crystal  space group  system  functional  result  measured
Y10TiB16O3  P-3m1  -  r²SCAN  bulk modulus 171 GPa  -
SbAs3Te6  P21/m  (20-5) surface  r2SCAN+rVV10  surface energy 0.21 J/m2  -
Mn3Co4Al  Im-3m  (1 1 0) slab  r²SCAN  surface energy 2.42 J/m2  -
bismuth orthoniobate  P3  -  r²SCAN  volume 21.0 Å³/atom  BiNbO4 (P-1): volume 13.55 Å³/atom (diffraction)
Fe5Si3  Cmmm  spin polarization neglected  r²SCAN  formation energy -0.02 eV/atom  Fe5Si3 (P63/mcm): formation enthalpy -245 kJ/mol (298 K)
Y2ScO3N  R3m  -  r²SCAN  volume 13.9 Å³/atom  -
AsS2  P21  -  HSE06  computed least direct gap 2.06 eV  -
Sr3ScInSb4  C2/m  -  r²SCAN  volume 33.5 Å³/atom  -
Co2Al3Si  P4/nmm  -  r²SCAN  formation energy -0.24 eV/atom  -
Y6Fe2Ga  Immm  -  r²SCAN  largest atomic moment 2.38 μB; magnetisation 0.00 T; size of the spin polarisation at Fermi level 0.00 %; lead of parallel spins over the best other order -7 meV per magnetic atom  -
NaCu2ScF8  P4/mcc  -  r2SCAN+DMFT at 600 K  magnetic ions' share of the states at the poorer edge of the gap by DMFT, taken as 0 if there is no gap or a wide band sets it 68 %  -
CoS2  Pnnm  (210) surface  r2SCAN+rVV10  work function 5.24 eV  -
FeRuPd2Al4  P4/mmm  double counting: fixed, bands: pbesol, kelvin: 600  PBEsol+DMFT at 600 K with a fixed double counting, paramagnetic  paramagnet's gap by DMFT 0.0 eV; mass enhancement by DMFT 1.73; electronic heat capacity coefficient γ by DMFT, per formula unit 17.6 mJ/(mol K²); paramagnet's largest lasting local moment along one axis by DMFT 0.72 μB; largest instantaneous local moment along one axis by DMFT 1.77 μB  -
Rb2NiAs2  Cmcm  -  r²SCAN  volume 29.1 Å³/atom  -
Fe2AlGe  Fm-3m  -  r²SCAN  volume 11.8 Å³/atom  -
YScF6  Pmn21  -  r²SCAN  density 4.51 g/cm³; energy above competing phases 23 meV/atom; cohesive energy 6.03 eV/atom  -
RbScO2  R-3m  -  r2SCAN+rVV10  formation energy -3.01 eV/atom  -
ZnAu3GaSe4  P21  -  r2SCAN+rVV10  formation energy -0.34 eV/atom  -
ZrSnGeO6  P321  -  r2SCAN+U+rVV10  net magnetic moment 0.00 μB/atom  -
MnAl6  Cmcm  -  r²SCAN  computed band gap 0.00 eV  band gap 0 eV (metallic, no gap)
AgHf2Se4  P2/m  -  r2SCAN+rVV10  density 7.71 g/cm³; energy above competing phases 33 meV/atom; cohesive energy 5.20 eV/atom; states at Fermi level 0.10 per eV per atom  -
Co5NiPt2  P4/mmm  -  r²SCAN  density 12.78 g/cm³; energy above competing phases 35 meV/atom; cohesive energy 5.04 eV/atom; states at Fermi level 0.89 per eV per atom  -
Mo7Se20  P3  -  r2SCAN+rVV10  formation energy -0.54 eV/atom  -
C15 TiFe2  Fd-3m  -  PBEsol+DMFT at 600 K with a fixed double counting  magnetic ions' share of the states at the poorer edge of the gap by DMFT, taken as 0 if there is no gap or a wide band sets it 0.00 %  -